PBEsol gives the (010) Al2CeLaSi2 surface (Imm2) (thickness t = 4.3 Å) a net moment of 0.2 μB per atom.

PBEsol predicts that CoNiSi2 (Pmm2) has a net moment of 0.1 μB per atom.

PBEsol gives Fe3Si (triiron silicide) (Fm-3m) a net moment of 1.2 μB per atom. In the lab, Fe3Si (Fm-3m) shows a saturation moment per atom of 1.2 μB (saturation magnetization).

PBE predicts that the (110) L10 FeNi surface (P4/mmm) (thickness t = 3.6 Å) has a net moment of 1.8 μB per atom.